First-principles data

| formula | symmetry | case | theory | remark | maximum zone-center phonon frequency (no LO-TO splitting) [cm-1] | experimental value |
|---|---|---|---|---|---|---|
| MgGa2S4 | R3m | - | SevenNet-0 (machine-learned potential) | without LO-TO splitting | 382 | - |
| Na2H11PO8 | No. 31 | - | rVV10 | without LO-TO splitting | 3443 | - |
| Li3NbO4 | No. 121 | - | MACE-MPA-0+D3(BJ) (machine-learned potential) | without LO-TO splitting | 768 | - |
| ZrNb2SiC4 | P3m1 | - | MACE-MPA-0 (machine-learned potential) | without LO-TO splitting | 651 | - |
| Nb5Zn | No. 123 | - | MACE-MPA-0 (machine-learned potential) | without LO-TO splitting | 192 | - |
| SnGe2O6 | P-31m | - | rigid-ion Morse (force field) | without LO-TO splitting | 884 | - |
| HfTiPd2Ge4 | P4mm | - | HISS | without LO-TO splitting | 247 | - |
| C10H8Br2I2Sb2Pt | No. 2 | - | rVV10 | without LO-TO splitting | 3121 | - |
| ScAgAlSn | No. 47 | - | DFT-PBEsol | without LO-TO splitting | 269 | - |
| Ag3Cu3Al | No. 160 | - | SevenNet-l3i5 (machine-learned potential) | without LO-TO splitting | 323 | - |
| ScFe3B2 | No. 191 | - | DFT-PBEsol | without LO-TO splitting | 691 | - |
| Cd2GeSiN4 | No. 121 | - | PET-OMat-S (machine-learned potential) | without LO-TO splitting | 722 | - |
| C2H6O6 | No. 14 | 6 GPa | rVV10 | without LO-TO splitting | 3006 | C2H6O6 (P21/c) at ambient pressure: highest zone-centre phonon = 3498 cm⁻¹ (295 K, polarized infrared reflectance) |
| GaSb5Te9 | No. 156 | - | rVV10 | without LO-TO splitting | 160 | - |
| Fe3AlB4 | No. 47 | - | PET-OMat-S (machine-learned potential) | without LO-TO splitting | 873 | - |
| Mn2Co4Pd | R3m | - | MACE-MPA-0 (machine-learned potential) | without LO-TO splitting | 232 | - |
| Ti3GeO | Cmcm | - | SevenNet-l3i5 (machine-learned potential) | without LO-TO splitting | 437 | - |
| Zr4SiCdC2 | No. 187 | - | PET-MAD-S 1.6 (machine-learned potential) | without LO-TO splitting | 555 | - |
| Mn2Co3Al | No. 65 | - | PET-OMat-S (machine-learned potential) | without LO-TO splitting | 360 | - |
| TiPt4Al3 | P4/mmm | - | PET-OMat-S (machine-learned potential) | without LO-TO splitting | 330 | - |
| Y2IrZn | P4/mmm | - | DFT-PBEsol | without LO-TO splitting | 200 | - |
| KBi2NbS6 | No. 12 | - | SevenNet-0 (machine-learned potential) | without LO-TO splitting | 468 | - |
| Mg3HgSe2Te2 | No. 38 | - | PET-OMat-S (machine-learned potential) | without LO-TO splitting | 281 | - |
| LiFeHfSnO6 | No. 146 | - | PET-OMat-S (machine-learned potential) | not the ground state; without LO-TO splitting | 637 | - |
| Ba2Zn7Sn | No. 115 | - | PET-OMat-S (machine-learned potential) | without LO-TO splitting | 156 | - |
| MoFeCo4Al2 | R-3m | - | MACE-MPA-0 (machine-learned potential) | without LO-TO splitting | 315 | - |
| Co3Ni5B8 | No. 8 | - | PET-OMat-S (machine-learned potential) | without LO-TO splitting | 756 | - |
| C2H2N2S2 | Pbca | at 4.5 GPa | rVV10 | doubtful: the cells may differ in a second way, such as a distortion that only some of them made, so their differences needn't come from the stated change; without LO-TO splitting | 3144 | - |
| MgY2GaO | No. 123 | - | MACE-MPA-0 (machine-learned potential) | without LO-TO splitting | 351 | - |
| C4H12Br4FeP | No. 216 | under biaxial strain of -1% in the (001) plane | HSE06+D3 | without LO-TO splitting | 3154 | - |
| CdHg2Te3 | No. 22 | - | Stillinger-Weber (force field) | doubtful: it relaxed to a cell whose proportions differ from the given one's by over 8%; without LO-TO splitting | 132 | - |
| Ta2Mo5 | No. 166 | - | PET-OMat-S (machine-learned potential) | without LO-TO splitting | 241 | - |